Simulation summary

Compound; Space group; Case; Functional; Result; experiment
tetragonal Mg2 P4 Si1 Sn1; I-4; -; HSE06, with r²SCAN's spin-orbit correction; calculated absorber energy bandgap (Eg) in the photodiode 2.32 eV; -
tetradymite-type Bi2Te2Se; R-3m; temperature: 300, bands: hse06, carriers: holes, doping: 19; strained cells' stresses (r²SCAN+D4); longitudinal elastic constant supplied to AMSET 50 GPa; -
rhombohedral Ca4 In3 Li1; R-3m; -; r2SCAN; "volumetric mass density 3.71 g/cm³; energy above the convex hull of competing phases 6 meV per atom; cohesion energy 2.62 eV per atom; total DOS at the Fermi energy 0.41 per eV per atom"; -
tetragonal In1 Pt7 Sb2; I4/mmm; -; r²SCAN+rVV10; "ratio of the two largest principal plasma energies (smaller/larger) 0.85; solar absorptivity of a planar surface 36 %; visible light transmittance of a film 10 nm thick 21 %; plasmonic FOM (−Re ε/Im ε) at 633 nm 0.36; spectral reflectance at 633 nm 66 %; reflectance difference between polarizations at 633 nm 11 points"; -
orthorhombic Be1 Mo1 Ru1; Ima2; -; r²SCAN+rVV10, from the optical spectrum; plasma frequency of the Drude term 4.16 eV; -
rhombohedral In1 Ni2 O6 Pb1(01-12); R3; -; r2SCAN; surface formation energy 1.16 J m-2; -
monoclinic Cu1 O3 Ta1; C2/m; -; Boltzmann equation in the hybrid HSE06; "HSE06 BTE fraction of phonon thermal conductivity arising from intermode tunneling at 300 K 7.00 %; highest-to-lowest directional ratio of lattice thermal conductivity κl at 300 K obtained by solving the BTE with HSE06 2.79; HSE06 lattice thermal conductivity along the least conductive direction at 300 K 2.53 W m-1 K-1; HSE06 mean relative line width of the phonon modes at 300 K from the Peierls-Boltzmann equation 2.30 %; direction-averaged lattice thermal conductivity κ_lat at 300 K from the HSE06 phonon BTE 4.39 W m-1 K-1"; -
rhombohedral Al2 C1 O1; R-3m; -; r2SCAN; V/N 9.9 A^3/atom; -
Li4Ta3NbO12; R3; -; HSE06; calculated band gap Eg 5.27 eV; LiNb0.25Ta0.75O3 (alloy, R3c): band gap = 4.18 eV (diffuse reflectance)
monoclinic Te5 Tl1 Y5; C2/m; -; r2SCAN; K0 47 GPa; -
orthorhombic Sc5 Si6; Cmmm; -; r2SCAN; "width of the photon-energy range with indefinite permittivity 0.00 eV; CIELAB chroma 5; lightness index L* 76; colour coordinate a* 1; b* (yellowness/blueness) 5; minimum plasma energy over polarizations 2.25 eV"; -
rhombohedral Al1 Bi1 Cd1 Te1; R3m; -; r2SCAN; K0 42 GPa; -
rhombohedral Cr2 O3; R-3c; -; r²SCAN+U; "phonon mean free path at 50% cumulative lattice thermal conductivity at 300 K (BTE, r2SCAN+U) 120.9 nm; four-phonon contribution to the total scattering rate of heat-carrying phonons at 300 K (BTE, r2SCAN+U) 1.9 %"; -
Mn4PdS8; C2/m; -; Meep, on r²SCAN; "wire-grid polarizer extinction ratio at 248 nm 18.3 dB; wire-grid transmission for the passed polarisation at 248 nm 42 %"; -
Zr3SiO; Cmcm; -; r2SCAN; "volumetric mass density 6.40 g/cm³; energy above the convex hull of competing phases 18 meV per atom; cohesion energy 6.56 eV per atom; total DOS at the Fermi energy 0.32 per eV per atom"; -
orthorhombic La1 Mo1 O3; Pnma; temperature: 300; Boltzmann equation in r²SCAN+U; "mean fractional linewidth ⟨Γ/ω⟩ at T = 300 K from the r2SCAN+U phonon Boltzmann equation 2.20 %; coherence fraction κC/κL at 300 K (r2SCAN+U, BTE) 7.14 %"; -